orthorhombic CoYbO₃ | r2SCAN | volume: 10.0 Å³ per atom; vs experiment: volume = 10.06 Å³/atom (diffraction)
orthorhombic Re₂Sc₅C₇ [Cmmm] | r2SCAN | bulk modulus: 190 GPa
Bi3ZrGe6O18 [P3] | r2SCAN | bulk modulus: 57 GPa
trigonal SnAg₂BaS₄(0001) surface [P3₁21] | r2SCAN | ionization energy: 4.35 eV
cubic Cs₂GeCl₆ [Fm3̄m] | r2SCANh | magnetic moment: 0.00 μB per atom
monoclinic Zn₂CdS₃ [Cc] | r2SCAN | electron effective mass: 0.19 electron masses
orthorhombic AuLa₂(1 1 2) surface [Pnma] | r2SCAN | work function: 3.01 eV
monoclinic Sc₆CN₂(2 0 1̄) surface [C2/m] | RPBE (remark: on (20−1), next to Sc) | energy of H2's fragments side by side in RPBE: -1.78 eV
cubic Au₃Sm₃Sb₄ [I4̄3d], point defect v_{Au}⁰, under gold-rich conditions | r2SCAN+rVV10 | formation energy: 1.15 eV
tetragonal GaCo₈ [I4/mmm], point defect Coᵢ | r2SCAN (remark: with the framework broken) | binding energy of one added Co atom: -3.73 eV
Ba3W2O9 [R-3c] | the study of doping limits (r2SCAN, against HSE06's band edges) | n-type doping limit below the conduction-band bottom: 0.41 eV | p-type doping limit above the valence-band top: 1.21 eV
hexagonal SnCoHf [P6̄2c], spin-unpolarized | r2SCAN | volume: 17.1 Å³ per atom